Computed values

When CoRuNi2 [Pmm2] (P4mm order) is calculated with r2SCAN, the net spin moment is 0.82 μ_B/atom. When orthorhombic Ir2Au3PtFe2 [Pmmm] is calculated with r2SCAN, the net spin moment is 1.13 μ_B/atom. When MnCoGe [P63/mmc] is calculated with LDA, the net spin moment is 0.85 μ_B/atom. Measurements on MnCoGe (P63/mmc) find a net moment of 0.927 μB/atom. When monoclinic Ru6Mn3CrNb2 [C2/m] is calculated with LDA, the net spin moment is 1.01 μ_B/atom. When cubic ZnRu [Pm-3m] is calculated with optB88-vdW (remark: doubtful), the net spin moment is 0.01 μ_B/atom. We ran PBEsol on rhombohedral Ga3Mn4Mg [R-3m] and found that its net spin moment is 1.08 μ_B/atom. When spinel Cr2CuTe4 (parallel spins) is calculated with PBEsol, the net spin moment is 0.76 μ_B/atom. In experiments on Cr2CuTe4 (normal spinel, Fd-3m), the saturation moment per atom is 0.704 μB. When orthorhombic MnRbKF5 [Pmmm] is calculated with HSE06, the net spin moment is 0.50 μ_B/atom. We ran HSE06 on a free-standing 2D crystal of chromium(III) oxide chloride (uniaxially strained in-plane by -1%, normal to a shortest lattice vector) and found that its net spin moment is 1.00 μ_B/atom. We ran LDA+U on Li2MnCl4 [I-4] and found that its net spin moment is 0.71 μ_B/atom. When tetragonal Al2FeVMn2Ti2 [P-4m2] is calculated with PBEsol (remark: doubtful), the net spin moment is 0.08 μ_B/atom. When tetragonal AuNi2Pd9 [P4/mmm] (6 GPa) is calculated with LDA, the net spin moment is 0.24 μ_B/atom. When tetragonal CuNi6Pt [P4/mmm] is calculated with HSE12, the net spin moment is 0.77 μ_B/atom. When orthorhombic SnVW2S8 [Imm2] is calculated with HSE06+D3(BJ) (remark: doubtful: the cells may be in different spin or electronic states, so their differences needn't come from the stated change), the net spin moment is 0.09 μ_B/atom. We ran LDA on rhombohedral AuFe [R-3m] (in the ferromagnetic phase) and found that its net spin moment is 1.41 μ_B/atom. We ran PBEsol on cubic Mn6LuSe8 [Fm-3m] (+1% [111] uniaxial strain) (remark: not the ground state) and found that its net spin moment is 1.70 μ_B/atom. We ran vdW-DF2 on trigonal V2Ti2SSe7 [P3m1] and found that its net spin moment is 0.15 μ_B/atom. We ran revTPSS on trigonal MnSrNa2P2O8 [P-3m1] and found that its net spin moment is 0.36 μ_B/atom. We ran r2SCAN on rhombohedral CoBaC2O6 [R-3m] ((10-11)-layered antiferromagnetic order) and found that its net spin moment is 0.00 μ_B/atom. When rutile vanadium(IV) oxide (parallel spins) is calculated with LDA (VWN), the net spin moment is 0.30 μ_B/atom. We ran HSE06 on monoclinic ZnCuS2O8 [C2/m] ((001) in-plane biaxial strain of +2.25%, no out-of-plane cell relaxation) and found that its net spin moment is 0.08 μ_B/atom. We ran r2SCAN on Eu2Zn7Al [P-4m2] (+2% uniaxial strain along [110], other dimensions held) and found that its net spin moment is 1.41 μ_B/atom. We ran LDA+U on monoclinic C12H24MnN6O2S4 [P2_1/c] (4 GPa) and found that its net spin moment is 0.10 μ_B/atom. We ran PBEsol on orthorhombic Al6Co5Pt [Cmmm] (8 GPa) and found that its net spin moment is 0.10 μ_B/atom. We ran WC on cubic RhFeTiGe [F-43m] and found that its net spin moment is 0.25 μ_B/atom. When TiMnFePt [Pmmm] (+1.2% uniaxial strain along [001]) is calculated with MVS (remark: doubtful), the net spin moment is 1.22 μ_B/atom. We ran r2SCAN+rVV10 on Hf5MoCo4 [P4/mmm] (+4.5% shear strain between [100] and [001]) and found that its net spin moment is 0.34 μ_B/atom. When MnHg3Se4 [P-43m] (spins ferromagnetic) is calculated with PBEsol, the net spin moment is 0.62 μ_B/atom. When RuTiTaO6 [P42nm] (-0.5% biaxial strain in the (001) plane) is calculated with HSE06, the net spin moment is 0.11 μ_B/atom. We ran LDA on triclinic Rh2FeSe4 [P-1] and found that its net spin moment is 0.00 μ_B/atom. When orthorhombic SnFe5 [Cmmm] (keeping the Fe5Ge lattice) is calculated with r2SCAN, the net spin moment is 2.11 μ_B/atom. When monoclinic Ni3PdMn2 [P2/m] is calculated with LDA, the net spin moment is 1.50 μ_B/atom.